Calculated properties

orthorhombic Hf3CdC (No. 63) was studied in PBEsol, where its atomic volume equals 18 A^3/atom.
Mg2PtPd3 (Cmmm) was studied in HSE12s, where its atomic volume equals 15 A^3/atom.
NbWCoCu (Pmm2) was studied in LDA, where its atomic volume equals 13 A^3/atom.
tetragonal ordered Hg0.25Zn0.75Se (No. 115) was studied in Stillinger-Weber (force field), where its atomic volume equals 24 A^3/atom.
hexagonal close-packed titanium (-0.5% biaxial strain in the (11-20) plane) was studied in r2SCAN-L, where its atomic volume equals 17 A^3/atom. Experimentally, unstrained Ti (P63/mmc) has a volume of 17.66 Å³/atom (diffraction).
orthorhombic ordered YSi0.5Ge0.5 (No. 38) was studied in WC, where its atomic volume equals 22 A^3/atom.
Within r²SCAN, tetragonal Cs5AuO2Se (No. 123) is found to have an atomic volume of 38 A^3/atom.
Within HSE06, triclinic CuPtF6 (No. 2) is found to have an atomic volume of 13 A^3/atom. In experiments on it, the volume is 12.28 Å³/atom (diffraction).
Within HSE06, Li2MgSnS4 (I-4) is found to have an atomic volume of 22 A^3/atom.
Sr2MgCl6 (C2/m) was studied in PET-MAD-S 1.6+D3(BJ) (machine-learned potential), where its atomic volume equals 25 A^3/atom.
Within PBEsol, tetragonal SrRhAg2F8 (No. 119) (at 8 GPa) is found to have an atomic volume of 12 A^3/atom.
tetragonal FeCo2PtN (No. 123) was studied in LDA, where its atomic volume equals 10 A^3/atom.
Within rev-vdW-DF2, tetragonal tetraiodomethane (CI4) (No. 121) is found to have an atomic volume of 37 A^3/atom.
Within PET-OMat-S (machine-learned potential), monoclinic Ta2MoAl7Co (No. 8) is found to have an atomic volume of 15 A^3/atom.
Within LDA, half-Heusler TiNiPb (No. 216) is found to have an atomic volume of 17 A^3/atom.
Within PET-OMat-S+D3(BJ) (machine-learned potential), trippkeite copper(II) metaarsenite (+1.5% biaxial strain in the (110) plane) is found to have an atomic volume of 15 A^3/atom. Measurements on unstrained CuAs2O4 (P42/mbc) find a volume of 14.65 Å³/atom (diffraction).
rhombohedral Bi2Se2Te (No. 160) (+1% biaxial strain in the (0001) plane) was studied in r2SCAN+D3(BJ), where its atomic volume equals 31 A^3/atom. In the lab, unstrained Bi2Se2Te (R-3m) shows a volume of 29.43 Å³/atom (diffraction).
Within r²SCAN, rhombohedral Y4CuAg2In (No. 166) is found to have an atomic volume of 24 A^3/atom.
Within r²SCAN, VAu4 (C2/m) (+3% biaxial strain in the (100) plane) (remark: doubtful: the cells may be in different spin or electronic states, so their differences needn't come from the stated change) is found to have an atomic volume of 17 A^3/atom.
Within PET-OMat-S (machine-learned potential), Zr10MnW (P-1) is found to have an atomic volume of 21 A^3/atom.
Within rev-vdW-DF2, rhombohedral OsAs6O12 (No. 148) is found to have an atomic volume of 14 A^3/atom.
cubic Ti6NiAl (No. 200) (+1% biaxial strain in the (001) plane) was studied in PET-OMAD-S (machine-learned potential), where its atomic volume equals 15 A^3/atom.
rhombohedral Sc4PtPd2Zn (No. 166) was studied in PBEsol, where its atomic volume equals 18 A^3/atom.
Within PBEsol, hexagonal URuGa (No. 189) (+0.75% uniaxial strain along [0001]) is found to have an atomic volume of 17 A^3/atom.
Within HSE06, orthorhombic BaScAuTe3 (No. 63) (-1.6% biaxial strain in the (001) plane) is found to have an atomic volume of 30 A^3/atom.
hexagonal Ta3Pd2PtIn3 (No. 189) was studied in MACE-MPA-0 (machine-learned potential), where its atomic volume equals 18 A^3/atom.
Within HSE06, tetragonal indium(II) sulfide (InS) (No. 139) is found to have an atomic volume of 22 A^3/atom. Measurements on InS (Pnnm) find a volume of 23.29 Å³/atom (diffraction).
cubic KAg3HfTe4 (No. 215) was studied in M06-SX, where its atomic volume equals 36 A^3/atom.
Within r²SCAN, tetragonal Hg4ZnSeTe4 (No. 119) is found to have an atomic volume of 33 A^3/atom.
Within rigid-ion Morse (force field), tetragonal tristrontium aluminate (Sr3Al2O6) (No. 139) (+1.2% biaxial strain in the (100) plane) is found to have an atomic volume of 13 A^3/atom.
Within PBEsol, tetragonal uranium diarsenide (UAs2) (No. 129) is found to have an atomic volume of 20 A^3/atom. Measurements on UAs2 (P4/nmm) find a volume of 21.15 Å³/atom (diffraction).
orthorhombic Zn2Cd2S3Se (No. 25) was studied in MACE-MPA-0 (machine-learned potential), where its atomic volume equals 24 A^3/atom.